DFT results

Within r2SCAN shifted to the HSE06 gap, Mg2Sc3TiS8 (space group R-3m) is found to have a refractive index at 589 nm (E ⊥ c) of 2.91 and a refractive index at 589 nm for light polarized along c of 3.54. RbBr6Cl (space group P1) was studied in r2SCAN+rVV10 shifted to the HSE06 gap, where its principal refractive index at 589 nm (axis inclined 5° to c) equals 1.59, its 589 nm refractive index along an indicatrix axis inclined at 37° to a equals 2.24 and its 589 nm refractive index along an indicatrix axis inclined at 54° to a equals 2.91. Fr(NH3)NH2 (space group Pnma) was studied in r2SCAN shifted to the HSE06 gap, where its a-axis refractive index at 589 nm equals 1.68, its refractive index at 589 nm for light polarized along b equals 1.74 and its refractive index at 589 nm for light polarized along c equals 1.68. Within r2SCAN shifted to the HSE06 gap + SOC, BiCu2GaSe4 (space group I-42m) is found to have a refractive index at 589 nm (E ⊥ c) of 2.93 and a refractive index at 589 nm for light polarized along c of 3.55. TlIn2NpO8 (space group Cmmm) was studied in r2SCAN shifted to the HSE06 gap + SOC, where its a-axis refractive index at 589 nm equals 2.43, its refractive index at 589 nm for light polarized along b equals 2.21 and its refractive index at 589 nm for light polarized along c equals 2.38. Within r2SCAN shifted to the HSE06 gap, Ba2InAlO5 (space group Imma) is found to have an a-axis refractive index at 589 nm of 1.93, a refractive index at 589 nm for light polarized along b of 1.92 and a refractive index at 589 nm for light polarized along c of 1.95. Within r2SCAN shifted to the HSE06 gap, SrEu(OH)2Br2 (space group Cm) is found to have a refractive index at 589 nm approximately along c* of 1.78, a 589 nm refractive index along an indicatrix axis inclined at 7° to a of 1.80 and a refractive index at 589 nm for light polarized along b of 1.83. AlH4 (space group P-31m) was studied in r2SCAN+rVV10 shifted to the HSE06 gap, where its refractive index at 589 nm (E ⊥ c) equals 1.69 and its refractive index at 589 nm for light polarized along c equals 1.54. Within r2SCAN shifted to the HSE06 gap, SrPa2N4 (space group Cmcm) is found to have an a-axis refractive index at 589 nm of 2.90, a refractive index at 589 nm for light polarized along b of 2.86 and a refractive index at 589 nm for light polarized along c of 2.84. Within r2SCAN shifted to the HSE06 gap, Ra2YO3Cl (space group P4/nmm) is found to have a refractive index at 589 nm (E ⊥ c) of 1.92 and a refractive index at 589 nm for light polarized along c of 1.94. Within r2SCAN+rVV10 shifted to the HSE06 gap, Cs2BaIn2Br6 (space group C2/m) is found to have a refractive index at 589 nm for light polarized along b of 1.87, a principal refractive index at 589 nm (axis inclined 7° to c) of 1.90 and an index of refraction at 589 nm approximately perpendicular to the bc-plane of 2.15. As measured, BiFeO3 (rhombohedral 3m perovskite, R3c) has a refractive index of 2.836 (film, 47 nm, at 800 nm, in the basal plane, spectroscopic ellipsometry). Within r2SCAN+U shifted to the HSE06 gap, bismuth iron oxide (BiFeO3) (space group Pm) is found to have a principal refractive index at 589 nm (axis inclined 37° to c) of 2.34, a refractive index at 589 nm for light polarized along b of 2.48 and a 589 nm refractive index along an indicatrix axis inclined at 41° to a of 2.50.